Calculated properties

At the SevenNet-l3i5 (machine-learned potential) level, MnPt₂Sc (100) (I4/mmm, tetragonal) (8.2 Å thick film) shows an E_surf of 1.5 J/m^2.
According to r2SCAN meta-GGA, Ba(Rb) in As₂Cs₃Cu₂Rb (Pm, monoclinic) (sublattice concentration 1/4) has a unit-cell parameter a of 6.279 Å, a lattice constant b of 6.364 Å, a lattice parameter c of 7.298 Å, a mean dopant–neighbour distance over the 12 closest atoms of 3.794 Å and a volumetric strain based on volume per atom of -0.865 %.
According to r2SCAN+SOC, neutral In(Sc) in In₃Ru₂Sc₃ (P31m, trigonal) (24-atom cell, chemical potentials of the pure elements) has a formation enthalpy of 1.3 eV.
At the optB86b-vdW level, As₂MnPdSr (100) (I4̄m2, tetragonal) (8.3 Å thick film) shows a density of electronic states g(E) within roughly 0.2 eV on either side of the Fermi level of 0.549 states/eV per atom, a spin polarisation near the Fermi level of -3.94 % and a highest spin magnetic moment among all atomic sites of 2.571 μB.
At the DFT-LDA level, AlAsSZn (112̄0) (R3m, rhombohedral) (9.8 Å thick film) shows an ionization potential (IP) of 5.7 eV.
In the lab, BiOBr (P4/nmm) shows a band gap of 2.75 eV. According to PBEsol+D3(BJ), tetragonal bismuth oxybromide (P4/nmm, tetragonal) has a theoretical band gap of 2.1 eV.
At the DFT (PBEsol) level, C₂Hf₂NTa (P3m1, trigonal) shows a B0 of 283 GPa.
At the r2SCAN meta-GGA level, neutral Va(Te) (site 4 of 5) in BiLa₄Te₇ (P4̄m2, tetragonal) (24-atom cell, chemical potentials of the pure elements) shows a formation enthalpy of 3.7 eV.
According to MS-PBEl, the (10-10) surface of Sc3Ru2Ir (P-3m1) (7.8 Å film) (remark: doubtful: it includes the strain energy of another functional's geometry) has an E_surf of 2.3 J/m^2.
At the SOGGA11 level, Co₄Nb₃P₄Ta (Pm, monoclinic) shows a density of electronic states g(E) within roughly 0.4 eV on either side of the Fermi level of 0.737 states/eV per atom and an energy relative to the composition-weighted average of TaCoP and NbCoP in their Pnma forms of -2.125 meV/atom.
At the SCAN+rVV10 level, the (010) surface of YbBr2 (Pnnm) (10.1 Å film) shows an E_surf of 0.4 J/m^2.
According to r2SCAN meta-GGA, CKNSe (010) (P2₁/c, monoclinic) (7.5 Å thick film) has an ionization potential (IP) of 5.8 eV.
At the r2SCAN meta-GGA level, Sb substituting for Ti in HfTiSe4 (P2/m) (1 in 4) shows a density of electronic states g(E) within roughly 0.4 eV on either side of the Fermi level of 0.233 states/eV per atom.
According to HSE06+D3(BJ), a sheet of Hf3Zr2S5Se5 (Cm) (2 layers) has a theoretical direct band gap of 1.421 eV.
At the BLYP level, AuLa₂Rh₂ (Cmmm, orthorhombic) shows a density of electronic states g(E) within roughly 0.2 eV on either side of the Fermi level of 0.651 states/eV per atom.
According to HSE06 hybrid DFT, NiO₄Zn₃ (Cmmm, orthorhombic) (remark: not the ground state) has an average volume per atom of 10 Å3/atom.
At the r2SCAN meta-GGA level, Co₂PtSi₂ (100) (P4/mbm, tetragonal) (9.9 Å thick film) shows an E_surf of 1.8 J/m^2.
At the DFT (PBEsol) level, neutral Va(Ga) (site 4 of 5) in AlAs₂Ga₇Sb₆ (Cm, monoclinic) (32-atom cell, chemical potentials of the pure elements) (remark: doubtful) shows a formation enthalpy of 1.8 eV.
At the r2SCAN+D3(BJ) level, a neutral N vacancy (site 1 of 5) in Hf6Zr2C3N5 (Cm) (48-atom cell, from the pure elements) (remark: doubtful: it includes the strain energy of another functional's geometry) shows a formation enthalpy of 3.8 eV.
At the r2SCAN meta-GGA level, the (100) surface of Ta8Nb5 (P-1) (5.2 Å film) shows a work function of 4.0 eV.
At the HSE06 hybrid DFT level, In₅Ti₂Zr (100) (I4/mmm, tetragonal) (8.5 Å thick film) shows a work function of 4.3 eV.
At the PET-OMat-S (machine-learned potential) level, neutral Va(Sb) (site 2 of 2) in As₅Ga₇Sb₂ (P1, triclinic) (28-atom cell, chemical potentials of the pure elements) shows a formation enthalpy of 2.3 eV.
At the HSE06 hybrid DFT level, neutral Kᵢ in AsCaK (P4/nmm, tetragonal) (24-atom cell, chemical potentials of the pure elements) (remark: doubtful: it includes the strain energy of another functional's geometry) shows a formation enthalpy of 1.5 eV.
Measurements on undoped GaTaO4 (P2/c) find a band gap of 4.61 eV (powder, diffuse reflectance). At the HSE06 hybrid DFT level, Ir substituting for Ta in wolframite-type GaTaO4 (P2/c) (1 in 4) shows a theoretical largest energy gap near the Fermi level of 1.803 eV, a theoretical E_gap (HOMO-LUMO) of 1.286 eV, a net μ_spin per cell of 2 μB and a highest spin magnetic moment among all atomic sites of 0.996 μB.